Calculated properties

TiS2 (space group I41/amd), Sb substituting for Ti, 1 in 8 | DFT-LDA | calculated occupied-unoccupied gap: 0.000 eV
Sn5Ge6Si5 (space group P1), As substituting for Ge (site 5 of 6), 1 in 12 | HSE06 hybrid DFT | calculated occupied-unoccupied gap: 0.000 eV
MgAg2GeO4 (space group I-4), Au substituting for Mg, 1 in 4 | HSE06 hybrid DFT | calculated occupied-unoccupied gap: 1.119 eV | net spin magnetic moment per cell: 1 Bohr magnetons | maximum site-projected spin moment: 0.346 Bohr magnetons
Cu2GeHgS3Te (space group Cm, monoclinic), Bi-on-Te substitution (Bi_Te), 1 out of 4 | HSE06 hybrid DFT (remark: doubtful: a missing or small moment may come from starting with too little spin, or none) | calculated occupied-unoccupied gap: 0.000 eV
I5Na4Rb (space group C2/m, monoclinic), neutral I antisite on the Na site (I_Na) (site 1 of 2), supercell of 30 atoms | HSE06 hybrid DFT | calculated occupied-unoccupied gap: 2.315 eV
K2NiF4-type F4NiRb2 | DFT-LDA | calculated occupied-unoccupied gap: 1.162 eV
GeInTe (space group R-3m, rhombohedral), Sn-on-In substitution (Sn_In), 1 out of 8 | rVV10 | calculated occupied-unoccupied gap: 0.000 eV
Ag2CdS3SeSn (space group Cm, monoclinic) | DFT-LDA | calculated occupied-unoccupied gap: 0.038 eV
Ge6SSe3Te2 (space group P3m1, trigonal), neutral vacancy on the Te sublattice (V_Te) (site 2 of 2), supercell of 36 atoms | HSE06 hybrid DFT | calculated occupied-unoccupied gap: 0.000 eV
As3PRu2 (space group Pm, monoclinic), Re-on-Ru substitution (Re_Ru) (next to 5 As and 1 P), 1 out of 8 | HSE06 hybrid DFT | calculated occupied-unoccupied gap: 0.279 eV | net spin magnetic moment per cell: 1 Bohr magnetons | maximum site-projected spin moment: 0.645 Bohr magnetons
Ag2Se3Sn (space group Cm, monoclinic), Pb-on-Sn substitution (Pb_Sn), 1 out of 6 | DFT-LDA | calculated occupied-unoccupied gap: 0.036 eV
AsClCo2O4 (space group P21/m, monoclinic), Mo-on-As substitution (Mo_As), 1 out of 4 | DFT (PBEsol) | calculated occupied-unoccupied gap: 0.000 eV
WMo3Se6Te2 (space group Cm), P substituting for Se (site 6 of 6), 1 in 12 | rVV10 | calculated occupied-unoccupied gap: 0.000 eV
As3In6PSb2 (space group P-4m2, tetragonal), Pb-on-In substitution (Pb_In) (next to 4 As), 1 out of 12 | HSE06 hybrid DFT | calculated occupied-unoccupied gap: 0.000 eV
CdHgZnS3 (space group Pmm2), neutral Zn-on-S antisite (next to 1 Cd, 2 Hg and 1 Zn), 24-atom cell | HISS (remark: doubtful: the k-points may have missed a band edge, or a crossing of bands) | calculated occupied-unoccupied gap: 0.721 eV
clinopyroxene Ge2MnNaO6 | DFT (PBEsol) | calculated occupied-unoccupied gap: 0.293 eV
ε-InSe (space group P-6m2), Au substituting for In (site 2 of 2), 1 in 16 | DSH | calculated occupied-unoccupied gap: 0.637 eV
In2NP (space group P3m1, trigonal) | MS0 | calculated occupied-unoccupied gap: 0.000 eV
CdCu2GeS2Se2 (space group C2, monoclinic), Pb-on-Cu substitution (Pb_Cu), 1 out of 8 | DFT-LDA | calculated occupied-unoccupied gap: 0.000 eV
As2In4NP (space group Pm, monoclinic), Zn-on-In substitution (Zn_In) (site 1 of 4), 1 out of 16 | DFT-LDA | calculated occupied-unoccupied gap: 0.000 eV
HgPb5Te6 (space group C2/m, monoclinic) | optB86b-vdW | calculated occupied-unoccupied gap: 0.000 eV
SiSn (space group C2, monoclinic), neutral vacancy on the Sn sublattice (V_Sn) (site 3 of 3), supercell of 30 atoms | vdW-DF3-opt2 | calculated occupied-unoccupied gap: 0.000 eV
Cu2HgSnTe4 (space group I-42m), Ga substituting for Cu, 1 in 10 | PBEsol+D3 | calculated occupied-unoccupied gap: 0.000 eV
wolframite-type NiMoO4 (space group P2/c) | DFT (PBEsol) (remark: not the ground state) | calculated occupied-unoccupied gap: 0.097 eV | calculated max. energy gap near EF: 0.337 eV [experiment: band gap 1.7 eV (polycrystal, 295 K, optical reflectance edge)]